DFT results

GeSi₅C₅Sn [P3m1] (+1.6% isotropic strain within the (0001) plane) was studied in HSE06, where its mean atomic volume equals 12.8 Å³/atom.
Within PET-OMat-S (machine-learned potential), Na₂LiSbS₄ [P4̄2m] is found to have a mean atomic volume of 37.4 Å³/atom.
Ca₄Ga₆O₁₃ [I4̄3m] was studied in SevenNet-l3i5 (machine-learned potential), where its mean atomic volume equals 16.3 Å³/atom.
CoNi₂ [I4/mmm] (+1% isotropic strain within the (001) plane) was studied in mBEEF, where its mean atomic volume equals 10.6 Å³/atom.
Within PBEsol, Mn₂Co₄In₃Ga₃ [I4/mmm] is found to have a mean atomic volume of 13.6 Å³/atom.
Within r2SCAN-L, PtCu₃ [Pm3̄m] (+1.2% isotropic strain within the (001) plane) is found to have a mean atomic volume of 12.9 Å³/atom.
MoSnS₄ [I4̄] was studied in r²SCAN, where its mean atomic volume equals 29.0 Å³/atom.
In the lab, BaMgC2O6 (R32) shows a volume of 12.21 Å³/atom (diffraction). Within HSE06, BaMgC₂O₆ [R3̄] is found to have a mean atomic volume of 12.3 Å³/atom.
CdZnSeTe [R3m] was studied in r²SCAN, where its mean atomic volume equals 28.7 Å³/atom.
Within LDA, Ag2HgSnS4 [I-42m] is found to have a mean atomic volume of 23.3 Å³/atom.
Within PBEsol, Au₂InSn₇ [P1] is found to have a mean atomic volume of 24.7 Å³/atom.
In experiments on unstrained Sn (I41/amd), the volume is 27.06 Å³/atom (298 K, diffraction). Within HSE06, beta-Sn [I4₁/amd] (under uniaxial strain of +1% in the [001] direction) is found to have a mean atomic volume of 27.5 Å³/atom.
Within r²SCAN, HfNb [Cmmm] is found to have a mean atomic volume of 19.8 Å³/atom.
Cd₃Zn₃S₂Te₄ [Cm] was studied in r²SCAN, where its mean atomic volume equals 28.5 Å³/atom.
BaMgSe₂ [Cm] was studied in PBEsol, where its mean atomic volume equals 26.7 Å³/atom.
Within GAM, SrLaPd₂ [P4/mmm] is found to have a mean atomic volume of 27.5 Å³/atom.
In the lab, unstrained Fe3Sn (P63/mmc) shows a volume of 13.98 Å³/atom (diffraction). Within r²SCAN, hexagonal Fe₃Sn (under uniaxial strain of -1% in the [11̄00] direction) is found to have a mean atomic volume of 14.1 Å³/atom.
Ge6SSe3Te2 [Pmm2] was studied in r²SCAN, where its mean atomic volume equals 24.6 Å³/atom.
Cd₂Hg₂STe₃ [Pmm2] was studied in Stillinger-Weber (force field), where its mean atomic volume equals 31.4 Å³/atom.
Within MACE-MPA-0 (machine-learned potential), In₃AlP₃N [Pmm2] is found to have a mean atomic volume of 21.4 Å³/atom.
Within vdW-DF-C09, PdAg [Pmma] is found to have a mean atomic volume of 15.7 Å³/atom.
CuCdGaS₃ [Cm] (+1.5% isotropic strain within the (001) plane) was studied in r²SCAN, where its mean atomic volume equals 20.9 Å³/atom.
Within PBEsol, MgCdSi₂Sb₃P [P1] is found to have a mean atomic volume of 27.2 Å³/atom.
Within PET-OMat-S (machine-learned potential), Ba₂MgInAu₄Zn₄ [C2/m] is found to have a mean atomic volume of 23.6 Å³/atom.